Q: What does HSE06 give for rhombohedral CuPdSn$_6$ (R-3)?
A: The energy of formation is -0.04 eV/atom.

Q: What does PET-MAD-S 1.6+D3(BJ) (machine-learned potential) give for Ar (Fm-3m) (at 2 GPa)?
A: The enthalpy relative to the bcc structure is -12.15 meV/atom.

Q: What does r2SCAN+rVV10 give for tetragonal AgPbSeF (P4/nmm)?
A: The hole mass (harmonic mean over directions) is 0.629 m_e.

Task: estimate the PBEsol result for Ru5NiCu4 (P3m1).
Answer: density of states within about 0.2 eV of the Fermi level 1.002 states/eV per atom and spin polarisation near the Fermi level 0.09 %

Task: estimate the HSE06 result for rhombohedral La$_2$Rh$_3$Cd (R-3m).
Answer: density of states within about 0.2 eV of the Fermi level 0.413 states/eV per atom, shear modulus (Hill average) 34.09 GPa, Young's modulus (Hill average) 91.96 GPa, elastic constant C11 143.9 GPa, elastic constant C12 46.00 GPa and elastic constant C13 91.85 GPa

Q: What does MS0 give for orthorhombic Ir$_5$Ga$_3$ (Cmmm)?
A: The density of states within about 0.2 eV of the Fermi level is 0.720 states/eV per atom.

Task: estimate the SCAN result for elpasolite Cs$_2$KVF$_6$.
Answer: net moment 0.20 μB/atom

Task: estimate the PBEsol result for tetragonal Ta$_5$Mn$_4$Ni (P4/mmm) (pressure: 16 GPa).
Answer: calculated band gap 0.00 eV

Q: What does r2SCAN give for La2PtAs2 (P63/mmc)?
A: The volume is 25.4 Å³/atom.

Task: estimate the r2SCAN+D3(BJ) result for triclinic C$_{28}$H$_{18}$P$_6$ (P-1).
Answer: energy of formation 0.16 eV/atom

Task: estimate the v2-sregTM result for cubic InVF$_6$ (Fm-3m) (remark: doubtful: the average over energy may be far from the value at the Fermi level itself, and can even change the other way).
Answer: density of states within about 0.2 eV of the Fermi level 1.008 states/eV per atom

Q: What does HSE06 give for tetragonal MgHgSn$_2$P$_4$ (I-4)?
A: The calculated smallest direct gap is 1.365 eV and the hole mass (harmonic mean over directions) is 0.287 m_e.

Q: What does LDA give for trigonal W$_2$TaSe$_4$Te$_2$ (P3m1) (remark: doubtful: it includes the strain energy of another functional's geometry)?
A: The energy of formation is -0.45 eV/atom.

Task: estimate the PBE+U result for orthorhombic CdCoRhO$_4$ (Pnma).
Answer: volume 10.4 Å³/atom

Task: estimate the r2SCAN result for monoclinic TiVN$_2$ (C2/m).
Answer: lattice constant a 9.727 Å, lattice constant b 2.949 Å, lattice constant c 5.191 Å, density 5.753 g/cm³, mean distance to the nearest neighbour 2.026 Å and β of the conventional cell 100.4 °

Q: What does rVV10 give for VWS4 (C2/m)?
A: The energy of formation is -0.93 eV/atom.

Task: estimate the HSE06 result for tetragonal ordered Sr$_{0.75}$Ca$_{0.25}$S (P4/mmm).
Answer: calculated smallest direct gap 3.373 eV

Task: estimate the LDA result for monoclinic C$_4$H$_4$N$_8$O$_2$ (P2$_1$/c) (uniaxial [001] strain of +2.4%, laterally clamped).
Answer: calculated smallest direct gap 2.337 eV

Q: What does PBEsol give for NiIn (Cmmm) (at 9 GPa)?
A: The density of states within about 0.4 eV of the Fermi level is 0.454 states/eV per atom.

Task: estimate the SCAN result for hexagonal HfSiC$_2$ (P6$_3$mc).
Answer: volume 13.0 Å³/atom

Q: What does PBEsol give for Ba2LaTaO6 (P21/c) (+2.25% shear strain between [001] and [010]) (remark: doubtful)?
A: The hole mass (harmonic mean over directions) is 1.502 m_e.

Task: estimate the SCAN result for tetragonal ScZrTaO$_6$ (P4$_2$nm).
Answer: mean electron mass 1.48 m_e

Q: What does MACE-MPA-0 (machine-learned potential) give for cubic ZnPtSn (F-43m)?
A: The volume is 20.2 Å³/atom.

Task: estimate the HSE06+D3(BJ) result for C18H16N2O4 (P-1) (at 3 GPa).
Answer: calculated band gap 3.25 eV

Q: What does GAM give for orthorhombic ordered Hf$_2$In$_{0.5}$Ga$_{0.5}$ (Cmmm)?
A: The energy of formation is -0.25 eV/atom.

Q: What does vdW-DF-cx give for monoclinic C$_5$H$_4$Br$_2$OS$_2$ (C2/c) (pressure: 4 GPa)?
A: The calculated smallest direct gap is 2.071 eV.

Task: estimate the HSE06 result for orthorhombic BaLaNO (Pca2$_1$).
Answer: lattice constant a 7.352 Å, lattice constant b 8.547 Å, lattice constant c 5.983 Å, density 5.410 g/cm³ and mean distance to the nearest neighbour 2.445 Å

Task: estimate the r2SCANh result for Cd3PbS3Se (Amm2).
Answer: calculated smallest direct gap 2.491 eV and median energy of the optical transitions 6.021 eV

Q: What does PBEsol give for tetragonal LuCo$_2$Ni (P4/mmm)?
A: The density is 11.03 g/cm³, the mean distance to the nearest neighbour is 2.614 Å, the lattice constant a is 3.697 Å, the lattice constant c is 3.872 Å and the mean distance from the Co site to its 12 nearest neighbours is 2.656 Å.

Task: estimate the PET-OMat-S (machine-learned potential) result for hexagonal LaGdNi$_4$Ga$_2$ (P-6m2) (pressure: 8 GPa).
Answer: volume 16.2 Å³/atom

Q: What does PBEsol give for tetragonal PbCu$_2$O$_2$ (I4$_1$/amd)?
A: The calculated band gap is 0.67 eV.
Experimentally, PbCu2O2 (C2/c) has a band gap of 1.7 eV (powder, optical measurement).

Q: What does r2SCAN+D3(BJ) give for monoclinic RhTeCl (C2/m) (applied [001]–[010] shear of +3.6%)?
A: The mean electron mass is 0.46 m_e.